1. Ti3Si2GeN8 (space group Cm, No. 8), under 10 GPa pressure: DFT (PBEsol) volume 10 Å^3/atom
2. Ir2Ta (space group Pnma): N12 volume 15 Å^3/atom
3. AgBC4N4 (space group P-43m, No. 215), under 1.5 GPa pressure: WC volume 18 Å^3/atom
4. Ba2TiTaO6 (space group Fm-3m, No. 225): DFT (PBEsol) volume 13 Å^3/atom
5. Pt3O4 (space group Pm-3n, No. 223), ε_[001] = -0.5%, uniaxial: DFT (r2SCAN) volume 13 Å^3/atom
6. CsH5P2O8 (space group P-1, No. 2), +3% isotropic strain within the (100) plane: DFT (PBEsol) volume 13 Å^3/atom; vs expt.: unstrained CsH5P2O8 (P-1): volume = 12.22 Å³/atom (diffraction)
7. Cu3N (space group Pm-3m, No. 221): hybrid DFT (HSE06) volume 14 Å^3/atom; vs expt.: volume = 13.87 Å³/atom (diffraction)
8. paraguanajuatite (Bi2Se3), ε_[11-20] = +1%, uniaxial: GFN1-xTB (tight binding) volume 26 Å^3/atom; vs expt.: unstrained Bi2Se3 (R-3m): volume = 28.38 Å³/atom (diffraction)
9. LaAlTeSe (space group Pm, No. 6): PET-MAD-S 1.6 (machine-learned potential) volume 28 Å^3/atom
10. InGaAl3P5 (space group R3m), +3.6% biaxial strain in the (0001) plane: DFT (PBEsol) volume 22 Å^3/atom
11. CaFeOS (space group Cmc2_1, No. 36): MACE-MPA-0 (machine-learned potential) (remark: doubtful: it relaxed to a cell whose proportions differ from the given one's by over 8%) volume 18 Å^3/atom; vs expt.: CaFeOS (P63mc): volume = 17.29 Å³/atom (293 K, diffraction)
12. NaGdO2 (space group R-3m, No. 166): DFT (PBEsol) volume 14 Å^3/atom; vs expt.: NaGdO2 (I41/amd): volume = 14.28 Å³/atom (diffraction)
13. Cu3ZnTe4 (space group P-43m, No. 215): SevenNet-l3i5 (machine-learned potential) volume 24 Å^3/atom
14. CBr4N2S3 (space group Pna2_1, No. 33), under 2 GPa pressure: r²SCAN+D4 volume 21 Å^3/atom
15. monoclinic WO3 (space group P2_1/c, No. 14), +0.5% isotropic strain within the (010) plane: SevenNet-l3i5 (machine-learned potential) volume 14 Å^3/atom; vs expt.: unstrained WO3 (P21/c): volume = 13.24 Å³/atom (diffraction)
16. Ti5NbNi6 (space group Immm): SevenNet-l3i5 (machine-learned potential) volume 14 Å^3/atom
17. SiSbTe3 (space group Cm, No. 8), Cm chemical order, 33% hetero-pairs: rev-vdW-DF2 volume 29 Å^3/atom
18. Ru3Co2Al5 (space group R-3m, No. 166): LAK volume 13 Å^3/atom
19. Y2HfO5 (space group Cmcm, No. 63), -1.2% isotropic strain within the (001) plane: DFT (PBEsol) volume 15 Å^3/atom
20. LaZrPd6 (space group P4/mmm, No. 123), ε_[100] = +0.75%, uniaxial: DFT (PBEsol) volume 17 Å^3/atom
21. In2Te3 (space group Cmc2_1, No. 36), +1% isotropic strain within the (001) plane: PET-MAD-S 1.6+D3(BJ) (machine-learned potential) volume 34 Å^3/atom; vs expt.: unstrained In2Te3 (F-43m): volume = 35.18 Å³/atom (diffraction)
22. FeCo15Ni4 (space group P4/mmm, No. 123), under 7.5 GPa pressure: DFT (PBEsol) volume 10 Å^3/atom
23. Rb2LaBiS4 (space group P2/m): hybrid DFT (HSE06) volume 30 Å^3/atom
24. Mn4CoAl5 (space group P4/mmm, No. 123), +0.5% isotropic strain within the (001) plane: DFT (r2SCAN) volume 13 Å^3/atom